DFT results

At the SevenNet-0 (machine-learned potential) level, hexagonal Co3YB2 (P6/mmm) shows an average volume per atom of 11.0 Å3/atom. Experiment gives it a volume of 11.01 Å³/atom (diffraction).

At the PBEsol level, In2Se (C2/m) (on the lattice of In2Te) shows a mean nearest-neighbor separation of 2.858 Å and a ⟨d⟩ from the Se site to its 5 NNs of 2.936 Å.

According to LDA, monoclinic HgPbTeSe (Cm) (remark: doubtful: it relaxed to a cell whose proportions differ from the given one's by over 8%) has an average volume per atom of 32.1 Å3/atom.

At the BLYP level, MgVN2 (R-3m) shows an average volume per atom of 9.7 Å3/atom.

At the r2SCAN+rVV10 level, orthorhombic FeCaSrBaO5 (Imm2) (remark: doubtful: it includes the strain energy of another functional's geometry) shows a ΔH_f of -2.66 eV atom⁻¹.

According to r2SCAN, hexagonal CdLiAs (P6_3mc) has a calculated band gap of 0.23 eV.

According to MN15, monoclinic GaInSSe (Cm) (biaxially strained by -2.25% in the (001) plane) has a calculated direct gap E_g,dir of 3.866 eV.

According to PBEsol, tetragonal ZnNa2SiTe4 (I-4) has a hole effective mass (harmonic mean over directions) of 0.389 mₑ, an elastic constant C11 of 46.25 GPa, an elastic constant C12 of 21.32 GPa, an elastic constant C13 of 20.47 GPa and an elastic constant C33 of 17.99 GPa.

At the PET-MAD-S 1.6 (machine-learned potential) level, tetragonal Sb4AlN5 (I-4m2) (remark: without LO-TO splitting) shows a highest Γ-point phonon frequency of 671 cm^-1.

According to AFQMC, hexagonal BeAgAs (P6_3/mmc) has an E_coh of 3.075 eV atom⁻¹.

According to HSE06, trigonal ScLi3As2 (P-3m1) has an average volume per atom of 15.9 Å3/atom.

At the DD-RSH-CAM level, rhombohedral BeCs4As2 (R-3m) shows a calculated direct gap E_g,dir of 2.385 eV.

At the PBEsol level, AlSb (F-43m) (-3% uniaxial strain along [111]) shows a lowest optical-branch frequency at the BZ center (negative for an imaginary mode) of 315.4 cm^-1, a mean phonon thermal conductivity κ_ph at a temperature of 300 K of 38.52 W m⁻¹ K⁻¹, a phonon thermal conductivity κ_ph in the plane normal to c at 300 K of 39.21 W m⁻¹ K⁻¹, a lattice contribution to the c-axis thermal conductivity at 300 K of 37.15 W m⁻¹ K⁻¹ and an orientation-averaged phonon thermal conductivity at 300 K for isotopically pure material of 39.29 W m⁻¹ K⁻¹. When unstrained AlSb (F-43m) is measured, the thermal conductivity is 0.6 W/(cm K) (298 K, lattice part) and the thermal conductivity is 0.56 W/(cm K).

According to PBEsol, trigonal WNbZrN3 (P-3m1) has an electronic density of states near the Fermi level (within about 0.4 eV) of 0.368 states/eV per atom, a G_VRH of 152.8 GPa, an E_Hill of 396.2 GPa, an elastic constant C11 of 571.7 GPa, an elastic constant C12 of 212.6 GPa and an elastic constant C13 of 193.0 GPa.

According to TASK, orthorhombic Y2S2Se (Immm) has an electron band mass of 0.54 mₑ.

At the EAM (force field) level, Ti3Ag (Pm-3n) (-3% biaxial strain in the (001) plane, other dimensions held) shows a lowest optical-branch frequency at the BZ center (negative for an imaginary mode) of 70.44 cm^-1.